Static dielectric constant, by material and method

Li2SO4·H2O (P21). Calculations give 5.65 with HSE06+D3, 5.23 with DFT-PBE, 5.2 with DFT (r2SCAN), 5.12 with DFT-PBEsol and 5.09 with DFT (LDA). In the lab it is 6.5 (298 K, epsilon33 component), 10 (single crystal, 300 K, largest value) and 5.6 (298 K, epsilon11 component).

melilite Sr2CoSi2O7. Calculations give 8.26 with r2SCAN+U and HSE06 and 8.3 with r2SCAN+U, with HSE06's ε∞. Experiment gives 8.9 (polycrystal, microwave measurement).

Ca2InTaO6 (P21/c). Calculations give 22.8 with r2SCANh, 23.5 with DFT (r2SCAN) and 25.7 with DFT-PBEsol. Experiment gives 24 (ceramic, at microwave frequency).

KVO3 (Pbcm). Calculations give 11.1 with revPBE+D3, 11.9 with r2SCAN0, 11.2 with HSE06+D3, 11 with r2SCAN+D3 and 12.2 with DFT (r2SCAN). Measurements give 9.5 (single crystal, along c).

Y3Fe5O12 (Ia-3d). Calculations give 19.7 with PBE+U, 17.1 with r2SCAN+D4, with HSE06's ε∞, 27.4 with DFT-PBEsol, 15.7 with HSE06+D3 and 28.1 with DFT-PBE. Measurements give 15.5 (298 K, at 10 GHz, microwave ferrite substrate) and 15 (garnet, commercial microwave garnet).

monoclinic La2CoMnO6. Calculations give 25.4 with r2SCAN+U and PBEsol+U. Measurements give 11.8 (monoclinic double perovskite, ceramic, 300 K, infrared reflectivity).

Sr(NO3)2 (Pa-3). Calculations give 7.07 with DFT-PBE, 6.34 with DFT-PBEsol, 5.6 with DFT (LDA), 6.36 with PBE0 and 6.4 with hybrid DFT (HSE06). Experiment gives 5.33 (292 K, at 200 kHz), 5.18 (Sr(NO3)2 structure, single crystal, 298 K), 5.3 (cubic, single crystal) and 5.17 (Sr(NO3)2 structure, polycrystal, 298 K).

sillenite Bi12GeO20. Calculations give 37.5 with DFT (r2SCAN), 31.6 with DFT (LDA), 67.9 with B3LYP, 43.1 with PBE0 and 44.4 with hybrid DFT (HSE06). Experiment gives 38 (constant strain) and 38.7 (single crystal, 300 K, clamped (constant strain)).

wurtzite BeO (P63mc). Calculations give 7.48 with BLYP, 7.336 with DFT-PBE, 6.91 with hybrid DFT (HSE06), 6.92 with PBE0 and 6.92 with PBEsol+D3(BJ). Experiment gives 6.9 (ceramic, at 1 MHz) and 6.5 (ceramic, at 1 MHz).

α-Bi2O3 (P21/c). Calculations give 29.9 with r2SCANh, 31.85 with DFT (r2SCAN), 34.24 with DFT-PBEsol and 32.6 with r2SCAN+rVV10. In the lab it is 18.2 (298 K, at 2 MHz).

rock-salt NaBr (Fm-3m). Calculations give 6.84 with hybrid DFT (HSE06), 6.012 with DFT (LDA), 6.514 with DFT-PBEsol, 7.18 with DFT-PBE and 6.74 with PBE0. In the lab it is 6.4 (table mostly at 300 K), 5.99 (at 2 MHz) and 6 (single crystal, 293 K, at 1 MHz).

monoclinic Li2TiO3. Calculations give 30.4 with DFT (r2SCAN) and 30.6 with hybrid DFT (HSE06). Experiment gives 24.01 (ceramic, microwave frequency, sintered with LiF aid) and 22 (rock salt superstructure, ceramic, at microwave frequency).